Simulation summary

KV2O4(IO3)3 (Ima2, #46), geometry: r2SCAN by an optimally tuned hybrid with spin-orbit coupling => calculated direct gap E_g^dir 3.43 eV
ceria (CeO2) (Fm-3m, #225), geometry: r2SCAN by LAK => calculated direct gap E_g^dir 2.37 eV; vs experiment: smallest direct gap 3.27 eV (cubic fluorite, powder, UV-vis absorption)
calciotantite (CaTa4O11), geometry: r2SCAN by B3LYP => calculated direct gap E_g^dir 5.52 eV; vs experiment: band gap 4.5 eV (optical transmission)
BeTe (beryllium telluride) (F-43m, #216) by r2SCANh => calculated direct gap E_g^dir 4.57 eV; vs experiment: smallest direct gap 4.1 eV (zinc blende, 300 K, optical reflection)
cubic spinel cadmium chromite by rVV10 => calculated direct gap E_g^dir 1.34 eV
fluorite-type terbium dioxide, explicit 4f valence electrons by B3LYP => calculated direct gap E_g^dir 2.59 eV; vs experiment: band gap 2.0 eV (fluorite, powder, diffuse reflectance)
CsSbS2 (P2_1/c, #14) by r2SCAN-L => calculated direct gap E_g^dir 2.17 eV
CsInCl3 (I4/m, #87) by PBE0 => calculated direct gap E_g^dir 3.81 eV; vs experiment: optical gap 3.0 eV (charge-ordered distorted double perovskite, 300 K, optical absorbance)
γ-tungsten trioxide by r2SCAN, corrected for spin-orbit coupling => calculated direct gap E_g^dir 1.97 eV; vs experiment: smallest direct gap 3.5 eV (direct optical gap, photoelectrochemical)
orthorhombic perovskite samarium scandate by rVV10 (remark: 4f levels left out) => calculated direct gap E_g^dir 4.32 eV; vs experiment: SmScO3 (Pnma): band gap 5.55 eV (film, ellipsometry)
β-cadmium diphosphide (P4_32_12, #96) by B3LYP => calculated direct gap E_g^dir 2.72 eV; vs experiment: band gap 2.02 eV (single crystal, 293 K)
Bi2O2Se (bismuth oxyselenide) (I4/mmm, #139), geometry: r2SCAN by QSGW => calculated direct gap E_g^dir 2.33 eV
Tl-2212 (Tl-2212) by PBE0 => calculated direct gap E_g^dir 2.50 eV
BaCuB2O5 (C2, #5) by r2SCANh => calculated direct gap E_g^dir 3.44 eV
Tl6SeI4 (thallium selenoiodide) (P4/mnc, #128), using the r2SCAN-rVV10 relaxed structure by G0W0@HSE06 => calculated direct gap E_g^dir 2.55 eV; vs experiment: band gap 1.86 eV
GdScS3 (Pnma, #62) by hybrid DFT (HSE06) => calculated direct gap E_g^dir 2.91 eV; vs experiment: band gap 2.1 eV (optical band gap)